Compound  Symmetry  System  measured  Functional  Remark  Result
K3TaNb2O9  Cmmm  +0.8% biaxial strain in the (001) plane  -  GGA-PBEsol  -  mean atomic volume 13 Å³/atom
Ce2Al2GeSi  Imm2  +1% uniaxial strain along [001]  -  GGA-PBE  -  mean atomic volume 22 Å³/atom
Fe2CoNi  P4/mmm  -  -  GGA-PBE  -  net magnetic moment μ 1.9 Bohr magnetons per atom
8H-SiC  -  +0.5% uniaxial strain along [1-100]  unstrained SiC (cubic, F-43m): smallest direct gap = 6.0 eV (300 K)  HSE06@PBE  -  calculated Eg (direct) 3.872 eV
HfZrO4  Pmmn  -  -  vdW-DF2  doubtful  reciprocal of the direction-averaged inverse hole effective mass 1.259 m_0
ZrSe2  Pca21  -  -  PET-OMat-S+D3(BJ) (machine-learned potential)  -  mean atomic volume 23 Å³/atom
ZrSiO4  F-43m  -  ZrSiO4 (I41/amd): volume = 10.97 Å³/atom (diffraction)  r2SCAN meta-GGA  -  mean atomic volume 23 Å³/atom
NbReS4  P-6m2  -  -  rev-vdW-DF2  -  mean atomic volume 18 Å³/atom
Mg3SSe2  I-4m2  -  -  GGA-PBE  -  low-frequency dielectric constant 7
LaYAl2O6  I-42m  -  -  GGA-PBEsol  -  mean atomic volume 10 Å³/atom
Ga3N2Sb  P3m1  +1.5% biaxial strain in the (0001) plane  -  r2SCAN+rVV10  -  strain-induced change in total energy 5.843 meV per atom; average in-plane stress (σxx + σyy)/2 (tensile > 0) 3.840 GPa
YCl3  -  ultrathin sheet  -  GGA-PBEsol  -  valence band maximum below the vacuum level 8.3 eV
InCuO  P4222  -  -  MACE-MPA-0 (machine-learned potential)  -  mean atomic volume 19 Å³/atom
BiScSeTe2  -  ultrathin sheet, +2.4% uniaxial strain along a shortest lattice vector  -  AM05  -  electron affinity 4.7 eV
GeSiO4  C2  -  -  rigid-ion Morse (force field)  -  mean atomic volume 18 Å³/atom
NbW2S6  -  ultrathin sheet, +2.4% uniaxial strain along a shortest lattice vector  -  DFT-LDA  -  a 3.263 Å; unit-cell parameter b 16.48 Å; ⟨dNN⟩ 2.386 Å; thickness excluding van der Waals radii 3.086 Å; smallest first-neighbour distance of niobium 2.430 Å; distance from Nb to its farthest first-shell neighbor 2.441 Å
2H-AgGaO2  P63/mmc  -  -  GGA-PBEsol  -  lowest optical-branch frequency at the BZ center (negative for an imaginary mode) 39.60 cm⁻¹; mean electronic dielectric constant ε∞ 6.235; n_avg (long-wavelength limit, mean over directions) 2.497
BaAl2SnO6  P4/mmm  -  -  MACE-MPA-0 (machine-learned potential)  -  second-order elastic constant C44 28.54 GPa; Poisson's ratio (Voigt–Reuss–Hill average) 0.395
InAlSb2  R3m  -  -  PET-OMat-S (machine-learned potential)  -  second-order elastic constant C44 19.23 GPa; Poisson's ratio (Voigt–Reuss–Hill average) 0.287; HV (empirical estimate) 3.266 GPa; longitudinal wave speed cL in a polycrystal 3.877 km s⁻¹; transverse sound velocity vt of the polycrystalline aggregate 2.120 km s⁻¹; Debye temperature (elastic) 218.9 K
SnC  P63mc  -  -  GGA-PBE  without LO-TO splitting  top zone-centre optical mode 626 cm⁻¹
MgFe2B2  I4/mmm  -  -  GGA-PBE  not the ground state  net magnetic moment μ 0.5 Bohr magnetons per atom
MoReS2Se2  P-6m2  -  -  PBE+D3(BJ)  -  ΔEf -0.5 eV atom⁻¹
Cu2ZnSnSSe3  Cm  +3% biaxial strain in the (001) plane  -  PBE+D3  -  mean atomic volume 23 Å³/atom
Ba3Sn2  P43212  +1% uniaxial strain along [001], other dimensions held  -  r2SCAN meta-GGA  -  strain-induced change in total energy 0.465 meV per atom; uniaxial tensile stress (negative in compression) 0.522 GPa